Simulation summary

K3SiTe3 (C2/m) by r2SCAN+rVV10 (remark: without LO-TO splitting) → highest optical phonon frequency at Γ 448 cm⁻¹
CsO8Te3Y (R-3) by r2SCAN (remark: has imaginary modes; without LO-TO splitting) → highest optical phonon frequency at Γ 834 cm⁻¹
Ba2H10Mg3 (C2/m) by r2SCAN (remark: without LO-TO splitting) → highest optical phonon frequency at Γ 1418 cm⁻¹
AgCuSnTe3 (P21/m) by r2SCAN+rVV10 (remark: has imaginary modes; without LO-TO splitting) → highest optical phonon frequency at Γ 223 cm⁻¹
BaNiO6Se2 (C2/c) by r2SCAN+U (remark: without LO-TO splitting) → highest optical phonon frequency at Γ 844 cm⁻¹
MoSi2-type Ti2Pd (I4/mmm) by r2SCAN (remark: without LO-TO splitting) → highest optical phonon frequency at Γ 316 cm⁻¹
MgO6PtSr2 (R-3) by r2SCAN (remark: without LO-TO splitting) → highest optical phonon frequency at Γ 738 cm⁻¹
Mn5Si3-type Si3Y5 by r2SCAN (remark: without LO-TO splitting) → highest optical phonon frequency at Γ 289 cm⁻¹
Al2CoO4 (Fd-3m) by PBEsol+U (remark: without LO-TO splitting) → highest optical phonon frequency at Γ 758 cm⁻¹; vs lab value: highest zone-centre phonon = 751 cm⁻¹ (powder, Raman)
BiLaO2Te (I4mm) by r2SCAN (remark: without LO-TO splitting) → highest optical phonon frequency at Γ 408 cm⁻¹
O4TaTi (I41md) by r2SCAN+U (remark: without LO-TO splitting) → highest optical phonon frequency at Γ 848 cm⁻¹
CuLa3S7Sn (P63) by r2SCAN (remark: without LO-TO splitting) → highest optical phonon frequency at Γ 385 cm⁻¹